First-principles data

We ran HSE06+D3(BJ) on vanadium disulfide in P6_3/mmc (with the lattice vectors of NbS2) and found that its calculated band gap is 0.0 eV.
When Nb3Si2 in P4/mbm is calculated with DFT (r2SCAN), the volume is 16 Å³ per atom.
When B2 AgCd is calculated with SCAN, the volume is 18 Å³ per atom. Measurements on it find a volume of 18.46 Å³/atom (diffraction).
When Fe3Al2Sn in P-3m1 is calculated with DFT (LDA), the bulk modulus is 201 GPa.
We ran DFT-PBEsol on Ca2MgSO6 in Fm-3m and found that its bulk modulus is 161 GPa.
We ran r2SCAN+rVV10 on Na2InNiF8 in P2/m (remark: doubtful) and found that its mean electron effective mass is 5.60 electron masses.
When TaSiCSn in Pmm2 (with the lattice vectors of PbSiCSn) is calculated with DFT (LDA) (remark: doubtful), the density of states within about 0.2 eV of the Fermi level is 0.882 states/eV per atom.
When ordered Sn0.5Ge0.5Pb2 in Cm (-1% strain applied along the [010] axis) is calculated with DFT-PBEsol, the calculated band gap is 0.0 eV.
When Ag3Zn2F7 in I4/mmm (P = 8 GPa) is calculated with PET-MAD-S 1.6 (machine-learned potential), the volume is 12 Å³ per atom.
When CaTlInPbI6 in R3 is calculated with hybrid DFT (HSE06), the volume is 46 Å³ per atom.
When FeNi3Pt4 in I4/mmm is calculated with EAM (force field), the volume is 13 Å³ per atom.
We ran DFT (r2SCAN) on rutile molybdenum dioxide and found that its volume is 11 Å³ per atom. Measurements on it find a volume of 11.02 Å³/atom (diffraction).
We ran MACE-MPA-0 (machine-learned potential) on Ag2SrO2 in P-3m1 and found that its shear modulus (Hill average) is 30.10 GPa, its Young's modulus (Hill average) is 80.45 GPa, its elastic constant C11 is 119.5 GPa, its elastic constant C12 is 54.87 GPa, its elastic constant C13 is 70.46 GPa and its elastic constant C33 is 108.0 GPa.
When an isolated sheet of Sn2GeSe6 (in-plane strain: +1%, biaxial) is calculated with PBEsol+D3(BJ), the electron affinity is 5.5 eV.
We ran HSE06+D3 on C12H10Cl2ZnN2O4 in P-1 and found that its lattice constant a is 3.609 Å, its lattice constant b is 6.588 Å, its lattice constant c is 14.02 Å, its density is 1.951 g/cm³, its mean distance to the nearest neighbour is 1.253 Å and its shortest distance from O to its first shell of neighbours is 1.015 Å.
When Zn3NbAu4 in P4/mmm is calculated with DFT (r2SCAN) (remark: without LO-TO splitting), the highest zone-center phonon frequency is 187 cm⁻¹.
When C2H8IN in C2/m (P = 3 GPa) is calculated with HSE06+D3(BJ) (remark: doubtful), the mean electron effective mass is 0.66 electron masses.
When C22H14N2 in P2_1/c (P = 3 GPa) is calculated with r2SCAN+D3(BJ), the lattice constant a is 8.858 Å, the lattice constant b is 4.994 Å, the lattice constant c is 14.57 Å, the density is 1.678 g/cm³, the mean distance to the nearest neighbour is 1.154 Å and the shortest distance from C to its first shell of neighbours is 1.075 Å.
When SrCaLa2Ag2S6 in Pm is calculated with hybrid DFT (HSE06), the calculated smallest direct gap is 2.220 eV.
We ran hybrid DFT (HSE06) on MgHF in Pmn2_1 and found that its onset of strong absorption (10 per μm) is 6.829 eV, its reflectance at 589 nm is 4.547 %, its refractive index at 589 nm is 1.542, its extinction coefficient at 589 nm is 0.000, its refractive index at 193 nm is 1.929 and its extinction coefficient at 193 nm is 0.007.
When C8H6N2O2S4 in P-1 (at 1 GPa) is calculated with HISS, the calculated smallest direct gap is 2.191 eV and the hole mass (harmonic mean over directions) is 0.713 m_e.
We ran DFT-PBEsol on gold (under uniaxial strain of +2.4% in the [110] direction, other dimensions fixed) (remark: doubtful: the k-mesh, or the interpolation on it, may be too coarse) and found that its energy relative to the unstrained cell is 4.113 meV/atom and its uniaxial stress, positive in tension is 3.656 GPa.
When Zn3Ga2Se6 in R3 ((10-10) in-plane biaxial strain of +1%) is calculated with DFT (r2SCAN), the hole mass (harmonic mean over directions) is 0.751 m_e, the energy relative to the unstrained cell is 1.310 meV/atom and the mean in-plane stress, positive in tension is 0.954 GPa.
When Ni11SbAs2 in Amm2 is calculated with DFT-PBE, the volume is 12 Å³ per atom.
We ran hybrid DFT (HSE06) on Hf2Ti4PdSb in Pm and found that its calculated band gap is 0.0 eV.
When Sr2V2O5 in Pmmm is calculated with DFT (r2SCAN), the net magnetic moment is 0.3 μB per atom.
When Mo2NiPt in Pmm2 is calculated with DFT (r2SCAN), the longest distance from Mo to its first shell of neighbours is 2.837 Å.
We ran DFT-PBEsol on MnCu4Hg5 in P4/mmm and found that its net magnetic moment is 0.4 μB per atom.
We ran DFT-PBEsol on MgCuSTe in P4/mmm (at 3 GPa) (remark: doubtful) and found that its reflectance at 589 nm is 14.68 %.
When C2N2O6S2 in C2/c is calculated with r2SCAN+D3(BJ), the volume is 13 Å³ per atom.
We ran DFT-PBEsol on MoCoGaC in P-3m1 (remark: without LO-TO splitting) and found that its highest zone-center phonon frequency is 683 cm⁻¹.
We ran DFT-PBEsol on β-cristobalite silicon dioxide in I-42d ((100) in-plane biaxial strain of -1.2%) (remark: doubtful: two programs disagree under PBEsol) and found that its hole mass (harmonic mean over directions) is 4.493 m_e.